compound; symmetry; experimental value; functional; remark; formation energy from the elements [eV atom⁻¹]
CSi3O8; C2/m; -; DFT-PBEsol; -; -1.93
Tl6AsSbO6; Cm; -; DFT (r2SCAN); doubtful: it includes the strain energy of another functional's geometry; -0.93
ScInGa2O6; Cm; -; MACE-MPA-0 (machine-learned potential); doubtful: it relaxed to a cell whose proportions differ from the given one's by over 8%; -2.27
Sr2HfZrO6; Pmm2; -; LAK; doubtful: it includes the strain energy of another functional's geometry; -3.67
Zr4MgGeC2; P-6m2; -; DFT-PBEsol; -; -0.70
HfTiO4; R-3m; HfTiO4 (orthorhombic alpha-PbO2 type, disordered, Pbcn): formation enthalpy = -3.513 eV/atom (powder, 298 K, oxide-melt solution calorimetry with tabulated oxide enthalpies); DFT-PBE; -; -3.03
ScBiO3; R32; -; DFT-PBEsol; -; -2.34
MoSiC2; P3m1; -; MACE-MPA-0 (machine-learned potential); -; 0.11
BiAlO3; P4mm; -; PBE+D3(BJ); -; -2.18
MnOsPtGa; F-43m; -; PET-OMat-S (machine-learned potential); not the ground state; -0.19
GeSiC2; P3m1; -; DFT-PBE; doubtful: it includes the strain energy of another functional's geometry; 0.09
In3B5N8; P3m1; -; DFT (LDA); doubtful: it includes the strain energy of another functional's geometry; -0.07